Calculated properties

[HSEsol] orthorhombic TlBaAsO4 [Pnma, orthorhombic]: heat of formation = -1.92 eV/atom
[r²SCAN] CuGaCl4 [P-42c]: mean atomic volume = 25.0 Å³/atom; vs experimental value: volume 24.90 Å³/atom (288 K, diffraction)